Simulation summary

| Compound | Symmetry | Theory | Remark | Result | measured |
|---|---|---|---|---|---|
| Cu2Ni2O5 | P2/m | r2SCAN+U | - | largest site-resolved magnetic moment 1.65 μ_B; saturation magnetization 0.00 T; magnitude of the spin polarisation of the Fermi-level density of states 0.00 %; ferromagnetic stabilization energy relative to the lowest competing magnetic order -117.1 meV per magnetic atom | - |
| Mo3O5 | No. 2 | r2SCAN+U | - | largest site-resolved magnetic moment 1.59 μ_B; saturation magnetization 0.00 T | - |
| YCo2Al2B | No. 123 | DFT-r2SCAN | the magnetic order is undecided | largest site-resolved magnetic moment 0.71 μ_B; saturation magnetization 0.18 T; magnitude of the spin polarisation of the Fermi-level density of states 23 %; ferromagnetic stabilization energy relative to the lowest competing magnetic order 0.0 meV per magnetic atom | - |
| CsFeO2 | No. 9 | DFT-HSE06 | - | largest site-resolved magnetic moment 3.71 μ_B; saturation magnetization 0.00 T; ferromagnetic stabilization energy relative to the lowest competing magnetic order -334 meV per magnetic atom | CsFeO2 (Pbca): ordered moment = 3.9 μB (for Fe, neutron powder diffraction) |